Simulation summary

compound & symmetry & case & theory & volume [Å³/atom] & experimental value \\
\hline
InGaN2 & P3m1 & -0.5% uniaxial strain along [0001] & PBE & 13.9 & - \\
3C-SiC & F-43m & +2.4% uniaxial strain along [110] & r2SCAN & 10.5 & unstrained SiC (F-43m): volume 10.35 Å³/atom (diffraction) \\